First-principles data

PbTe (P6_3/mmc), under uniaxial strain of +1.6% in the [11-20] direction, other dimensions fixed; DFT (LDA) (remark: without LO-TO splitting); highest optical phonon frequency at Γ 109 1/cm [experiment: unstrained PbTe (Fm-3m): highest zone-centre phonon 31.7 cm⁻¹ (a transverse optical mode, at 300 K)]
CrB-type ZrSi, under uniaxial strain of +2.4% in the [010] direction, other dimensions fixed; DFT-PBEsol (remark: without LO-TO splitting); highest optical phonon frequency at Γ 394 1/cm
Fe5V3 (R32); PET-OMat-S (machine-learned potential) (remark: without LO-TO splitting); highest optical phonon frequency at Γ 304 1/cm
LuLi2O6Cl (R-3), under an applied pressure of 8 GPa; DFT-PBEsol (remark: doubtful: two programs disagree under PBEsol; without LO-TO splitting); highest optical phonon frequency at Γ 747 1/cm